At the r2SCAN+rVV10 level, BiSbSeTe2 (space group P2/m, no. 10) (-0.75% [010] uniaxial strain) shows a mean atomic volume of 31.9 Å³/atom.
In experiments on unstrained TiAu (Pm-3m), the volume is 17.23 Å³/atom (diffraction). According to AM05, B19 TiAu martensite (ε_biax = +1.5% in the (001) plane) has a mean atomic volume of 16.5 Å³/atom.
At the LAK level, MgTiRhAl (space group F-43m, no. 216) shows a mean atomic volume of 15.5 Å³/atom.
At the vdW-DF3-opt2 level, CsIn4I5 (space group I4/m, no. 87) shows a mean atomic volume of 44.2 Å³/atom.
According to r2SCAN+SOC, V2Pt3Zn (space group P4/mmm, no. 123) has a mean atomic volume of 14.0 Å³/atom.
At the r²SCAN level, V3In (space group Pm-3n, no. 223) shows a mean atomic volume of 15.1 Å³/atom.
At the r2SCAN+D4 level, Ba2Lu2O5 (space group P4/mmm, no. 123) (ε_biax = +3% in the (001) plane) shows a mean atomic volume of 17.7 Å³/atom.
According to r²SCAN, SnHfO3 (space group R3m, no. 160) (ε_biax = -1.5% in the (0001) plane) has a mean atomic volume of 14.2 Å³/atom.
At the PET-OMAD-S (machine-learned potential) level, ordered CdTe0.5S0.5 (space group P-4m2, no. 115) shows a mean atomic volume of 29.2 Å³/atom.
Experimentally, La2Zr2O7 (Fd-3m) has a volume of 14.35 Å³/atom (diffraction). According to r²SCAN, La2Zr2O7 (space group C2/m, no. 12) has a mean atomic volume of 18.2 Å³/atom.
Measurements on BTaO4 (I41/amd) find a volume of 8.82 Å³/atom (diffraction). At the r²SCAN level, BTaO4 (space group F-43m) shows a mean atomic volume of 18.3 Å³/atom.
At the r2SCAN+SOC level, ordered Ti0.5Zr0.5WSi (space group I4mm, no. 107) shows a mean atomic volume of 16.5 Å³/atom.
According to MS-PBEl, Ti6InBi (space group P-6m2, no. 187) has a mean atomic volume of 18.3 Å³/atom.
According to HSE06, ScIrGa2 (space group Cmcm) has a mean atomic volume of 16.8 Å³/atom.
At the PBEsol level, ordered Hf0.75Ti0.25O2 (space group Immm, no. 71) shows a mean atomic volume of 11.9 Å³/atom.
According to r²SCAN, Rb2CaMgBi2 (space group P-4m2, no. 115) has a mean atomic volume of 39.3 Å³/atom.